{"compound": "Al3Co8Fe5", "space_group": "Pm-3m", "method": "r²SCAN", "density [g/cm³]": 7.59, "energy above competing phases [meV/atom]": -1, "cohesive energy [eV/atom]": 4.85, "states at Fermi level [per eV per atom]": 0.18}
{"compound": "AgAlP2Se6", "space_group": "P-31c", "method": "r²SCAN+rVV10", "density [g/cm³]": 4.74, "energy above competing phases [meV/atom]": -42, "cohesive energy [eV/atom]": 3.40}
{"compound": "HgMn3Te4", "space_group": "I-42m", "method": "r²SCAN+rVV10", "energy of formation [eV per atom]": -0.44}
{"compound": "Ga12RhY4", "space_group": "Im-3m", "method": "r²SCAN", "energy of formation [eV per atom]": -0.66}
{"compound": "O6SbScSr2", "space_group": "P2_1/c", "method": "r²SCAN", "density [g/cm³]": 5.58, "energy above competing phases [meV/atom]": -95, "cohesive energy [eV/atom]": 5.69, "experimental value": "O6SbScSr2 (tetragonal): density 5.49 g/cm³"}
{"compound": "Cl3CrCs", "space_group": "Cmcm", "method": "r²SCAN+U", "calculated band gap [eV]": 1.33}
{"compound": "cotunnite-type CaH2", "method": "PBE", "volume [Å³ per atom]": 11.9, "experimental value": "volume 11.98 Å³/atom (diffraction)"}
{"compound": "ordered NiTe0.5Se1.5", "space_group": "P2_1", "method": "r²SCAN", "net moment [μB per atom]": 0.01}
{"compound": "MnO4Ti", "space_group": "I4_1md", "method": "PBE", "density [g/cm³]": 4.60, "cohesive energy [eV/atom]": 5.94}
{"compound": "Sc3Al", "space_group": "P63/mmc", "method": "r²SCAN", "largest atomic moment [μB]": 0.38, "magnetisation [T]": 0.22, "size of the spin polarisation at Fermi level [%]": 51, "lead of parallel spins over the best other order [meV per magnetic atom]": 7}
{"compound": "B4BaO7", "space_group": "C2", "method": "r²SCAN", "volume [Å³ per atom]": 8.9}
{"compound": "B2MoTa2", "space_group": "P4/mbm", "method": "r²SCAN", "calculated band gap [eV]": 0.00}
{"compound": "GaAl3N4", "space_group": "Pmn21", "method": "an optimally tuned hybrid (PBE-based)", "tuned share of exact exchange at short range [%]": 28.2, "spread of the Wannier function that it's tuned on [Å²]": 1.32}
{"compound": "CaAuI", "space_group": "P4/nmm", "method": "vdW-DF-cx", "density [g/cm³]": 7.35, "energy above competing phases [meV/atom]": 129, "states at Fermi level [per eV per atom]": 0.11}
{"compound": "Mg4Te5Yb", "space_group": "I-4", "method": "r²SCAN+rVV10", "volume [Å³ per atom]": 35.1}
{"compound": "ClIPd", "space_group": "P3m1", "method": "r²SCAN+rVV10", "density [g/cm³]": 5.20, "energy above competing phases [meV/atom]": 47, "cohesive energy [eV/atom]": 2.85}
{"compound": "AuCs3O", "space_group": "P6_3/mmc", "method": "r²SCAN", "volume [Å³ per atom]": 37.8, "experimental value": "volume 37.49 Å³/atom (diffraction)"}
{"compound": "ordered W0.5Mo0.5Pt", "space_group": "P4/mmm", "method": "r²SCAN", "density [g/cm³]": 18.28, "energy above competing phases [meV/atom]": 78, "cohesive energy [eV/atom]": 6.47, "states at Fermi level [per eV per atom]": 0.69}
{"compound": "AlZr2", "space_group": "I4/mmm", "method": "r²SCAN", "net moment [μB per atom]": 0.00}
{"compound": "NaAlH4", "space_group": "P-43m", "method": "PBE", "volume [Å³ per atom]": 14.4, "experimental value": "NaAlH4 (I41/a): volume 11.92 Å³/atom (diffraction)"}
{"compound": "LaMnO4", "space_group": "I4_1/amd", "method": "PBE", "largest atomic moment [μB]": 1.34, "magnetisation [T]": 0.00, "lead of parallel spins over the best other order [meV per magnetic atom]": -11}
{"compound": "Au2O4Pd", "space_group": "I4_1/a", "method": "HSE06", "calculated least direct gap [eV]": 1.86}
{"compound": "ordered Au2Te0.3S0.7", "space_group": "P1", "method": "HSEsol", "energy of formation [eV per atom]": -0.02}
{"compound": "CaPt", "space_group": "Cmcm", "method": "PBE", "energy of formation [eV per atom]": -0.86}